Calculated properties

At the r2SCAN level, VW5Sn2 in P-4m2 shows an average DOS within approximately ±0.2 eV of the Fermi level of 0.529 states/eV per atom. According to r²SCAN+rVV10, stannic selenide in #14 has a calculated energy band gap of 1.73 eV. Measurements on SnSe2 (P-3m1) find a band gap of 1.23 eV (piezoreflectance and absorption).